Calculated properties

## Fe2O(PO4) (I41md)
r2SCAN+U results
maximum local magnetic moment: 3.79 Bohr magnetons
net magnetization: 0.00 T
energy advantage of parallel spin alignment over the best alternative arrangement: -53 meV per magnetic atom
measured: Fe2O(PO4) (Pnma): ordered moment 4.22 μB (for Fe, the larger of two iron sites, at 12.1 K)

## tetragonal KPrTe4 (P4/nbm, No. 125)
DFT-r2SCAN results
mean atomic volume: 36.0 Å³ per atom
measured: volume 34.89 Å³/atom (diffraction)

## PdP2O6 (Pmna)
DFT-r2SCAN results
net magnetic moment μ: 0.00 μ_B/atom

## rhombohedral CsCdScS3 (R3m, No. 160)
DFT-r2SCAN results
calculated band gap: 2.06 eV

## tetragonal CdBe3Te4 (I-42m, No. 121)
r2SCAN+rVV10 results
mean atomic volume: 25.1 Å³ per atom

## monoclinic KAg2ClO4F4 (C2, No. 5)
the learned potential PET-MAD, at its own relaxed structure and not DFT's results
volume V after geometry optimisation with a machine-learned force field: 15.99 Å³ per atom
ML-potential energy of formation for structures optimised with the same potential: -0.968 eV per atom
machine-learned force field energy above the hull of competing phases at MLFF-optimised geometries: 131 meV per atom

## hexagonal BaTiO3 (P63/mmc)
DD-r2SCANH with spin-orbit coupling results
excess of the smallest direct bandgap over the fundamental bandgap at the DD-r2SCANH level: 0.00 eV

## monoclinic ZnCoMnO3 (Cc, No. 9)
a study of an altermagnet's splitting in HSE06 (with r2SCAN+U's k-mesh correction) results
HSE06 mean altermagnetic band splitting: 0.035 eV

## tetragonal CsAcCl4 (P4/mmm, No. 123)
DFT-PBE results
formation enthalpy: -2.37 eV per atom

## cubic double perovskite Cs2BiCuBr6, NSP calculation
DFT-r2SCAN results
formation enthalpy: -1.26 eV per atom

## trigonal KCrF3 (P3_121, No. 152)
PBE+U results
mean atomic volume: 15.6 Å³ per atom
measured: KCrF3 (I4/mcm): volume 14.69 Å³/atom (diffraction)

## orthorhombic KAgS (Cmcm, No. 63)
DFT-r2SCAN results
mean atomic volume: 26.7 Å³ per atom

## LiBiO2 (Cc)
rev-vdW-DF2 results
mean atomic volume: 14.3 Å³ per atom
measured: LiBiO2 (Ibam): volume 14.51 Å³/atom (diffraction)

## monoclinic Ge5B2O7Te6 (C2, No. 5)
DFT-PBE results
mean atomic volume: 39.0 Å³ per atom

## orthorhombic UB (Cmcm, No. 63)
DFT-PBE results
formation enthalpy: -0.23 eV per atom

## CaAu2Ge2 (I4/mmm)
DFT-r2SCAN results
K_0: 85 GPa

## hexagonal SrSc2Pt3 (P6/mmm, No. 191)
DFT-r2SCAN results
calculated density: 10.07 g/cc
energy relative to competing phases: 169 meV per atom
energy of cohesion: 5.49 eV per atom
total density of states (TDOS) at E_F: 0.57 per eV per atom

## CsAg2F5 (I41md)
r2SCAN+rVV10 results
largest altermagnetic band splitting: 0.20 eV
average AM spin splitting: 0.031 eV
E(lowest non-altermagnetic order) − E(lowest altermagnetic order): 30.6 meV per magnetic atom

## HfPt (Pnma)
DFT-r2SCAN results
shear modulus μ: 58 GPa
Young's modulus of elasticity: 158 GPa

## hexagonal Tl3BO3 (P6_3/m, No. 176)
DFT-HSE06 results
formation enthalpy: -1.33 eV per atom

## tetragonal Mn4Co4C (I4/mmm, No. 139)
DFT-r2SCAN results
calculated density: 7.65 g/cc
energy of cohesion: 4.44 eV per atom
total density of states (TDOS) at E_F: 0.33 per eV per atom

## trigonal Cs2NaTlW2O8 (P-3m1, No. 164)
DFT-HSE06 results
mean atomic volume: 20.6 Å³ per atom

## monoclinic PdTaNbS6 (Cm, No. 8)
rev-vdW-DF2 results
mean atomic volume: 19.3 Å³ per atom

## rhombohedral ordered Ga0.25Al0.75 (R-3m, No. 166)
DFT-r2SCAN results
mean atomic volume: 16.2 Å³ per atom

## trigonal MnAs2O6 (P-31m, No. 162)
r2SCAN+U results
calculated band gap: 2.77 eV

## Na4MnPtS4 (Ibam)
DFT-r2SCAN results
calculated density: 3.52 g/cc
energy of cohesion: 3.54 eV per atom

## orthorhombic LiAgO2 (Imm2, No. 44)
DFT-r2SCAN results
mean atomic volume: 12.3 Å³ per atom

## triclinic Na2Fe(CO3)2 (P-1, No. 2)
r2SCAN+U results
calculated E_g (direct): 3.32 eV

## Ti2Cd7B2 (P-6m2)
DFT-r2SCAN results
net magnetic moment μ: 0.00 μ_B/atom

## tetragonal K2TlTaS4 (I-42m, No. 121)
r2SCAN+rVV10 results
net magnetic moment μ: 0.00 μ_B/atom

## tetragonal NaTl2ScF6 (P4/mmm, No. 123)
DFT-r2SCAN results
net magnetic moment μ: 0.00 μ_B/atom

## rhombohedral Mn2Co3Sb2 (R3m, No. 160)
DFT-PBE results
calculated density: 8.55 g/cc
energy relative to competing phases: 1 meV per atom
energy of cohesion: 4.12 eV per atom
total density of states (TDOS) at E_F: 0.30 per eV per atom